{"formula": "KAg2VS4", "sg": "I-42m", "xc": "HSE", "calculated least direct gap [eV]": 0.63}
{"formula": "MgScAlO4", "sg": "R3m, rhombohedral", "xc": "HSE", "calculated least direct gap [eV]": 6.12}
{"formula": "LaYMgHfO6", "sg": "P21, monoclinic", "xc": "r²SCAN", "calculated least direct gap [eV]": 5.11}
{"formula": "high-pressure UO3", "xc": "HSE", "calculated least direct gap [eV]": 3.78, "experiment": "UO3 (P21): band gap = 2.17 eV (experimental value quoted from Idriss)"}